MACE-MPA-0 (machine-learned potential) predicts that triclinic SnZnAg2S2Te2 [P1, no. 1] has an average volume per atom of 28.3 Å3/atom. HSE06+D3 gives triclinic Se3S [P1, no. 1] an average volume per atom of 30.8 Å3/atom. PET-MAD-S 1.6 (machine-learned potential) predicts that hexagonal Al3IrTa2 [P63/mmc, no. 194] (P = 8 GPa) has an average volume per atom of 14.6 Å3/atom. DFT-r2SCAN gives tetragonal AgCa4O5 [I4/m, no. 87] an average volume per atom of 13.6 Å3/atom. MACE-MPA-0 (machine-learned potential) predicts that orthorhombic Mg2Ba2SiGe [Pmc21, no. 26] has an average volume per atom of 28.6 Å3/atom. DFT-PBEsol predicts that monoclinic Pb5S2Se2Te [C2/m, no. 12] (-2.25% uniaxial strain parallel to [010]) has an average volume per atom of 27.8 Å3/atom. MACE-MPA-0 (machine-learned potential) gives TiW3Si2C6 [P3m1] an average volume per atom of 12.0 Å3/atom. In experiments on unstrained LaGa2 (P6/mmm), the volume is 23.72 Å³/atom (293 K, diffraction). MS2 gives LaGa2 [P6/mmm] (+2% uniaxial strain along [1-100]) an average volume per atom of 23.7 Å3/atom. DFT-r2SCAN predicts that cubic SnIrZrLi [F-43m, no. 216] has an average volume per atom of 16.8 Å3/atom. DFT-r2SCAN predicts that tetragonal GaIn4Sb5 [I-4, no. 82] has an average volume per atom of 33.8 Å3/atom. MACE-MPA-0 (machine-learned potential) gives Ir5CuAl4 [P4/mmm] (-0.5% biaxial strain in the (001) plane) an average volume per atom of 13.5 Å3/atom. DFT-PBEsol predicts that tetragonal Al4Ga2CdLa [P4/mmm, no. 123] has an average volume per atom of 20.2 Å3/atom. DFT-PBEsol predicts that tetragonal SnMgNa2S4 [I-42m, no. 121] has an average volume per atom of 21.2 Å3/atom. DFT-r2SCAN predicts that trigonal Rh3Mn2Ge [P-3m1, no. 164] (P = 3 GPa) has an average volume per atom of 13.6 Å3/atom. B1WC predicts that MgBe3Se4 [P-43m] (+3% biaxial strain in the (001) plane) has an average volume per atom of 19.4 Å3/atom. DFT-PBEsol predicts that rhombohedral NiCoMn5 [R3m, no. 160] (-2% biaxial strain parallel to (0001)) has an average volume per atom of 10.0 Å3/atom. SOGGA gives cubic NbTaCaBaO6 [F-43m, no. 216] (+1% uniaxial strain parallel to [001]) an average volume per atom of 13.1 Å3/atom. DFT-r2SCAN predicts that cubic Cu5La [F-43m, no. 216] has an average volume per atom of 15.2 Å3/atom. In the lab, unstrained VB (Cmcm) shows a volume of 9.43 Å³/atom (diffraction). SCAN+rVV10 predicts that CrB-type vanadium monoboride [Cmcm, no. 63] (-2.25% uniaxial strain parallel to [100]) has an average volume per atom of 8.8 Å3/atom. DFT-r2SCAN predicts that rhombohedral InKI3 [R3, no. 146] has an average volume per atom of 44.9 Å3/atom. Experiment gives C4H12Br6O4Ta2 (P-1) a volume of 14.38 Å³/atom (100 K, diffraction). rVV10 gives triclinic C4H12Br6O4Ta2 [P-1, no. 2] an average volume per atom of 14.7 Å3/atom. rev-vdW-DF2 gives InSiTe3 [P-31m] (+0.5% biaxial strain in the (0001) plane) an average volume per atom of 31.4 Å3/atom. DFT-PBEsol predicts that monoclinic NbTa4CrB6 [P2/m, no. 10] has an average volume per atom of 11.4 Å3/atom. Measurements on C6H10Br2HgN2S4 (P-1) at ambient pressure find a volume of 14.02 Å³/atom (293 K, diffraction). rVV10 gives triclinic C6H10Br2HgN2S4 [P-1, no. 2] (P = 3 GPa) an average volume per atom of 12.1 Å3/atom.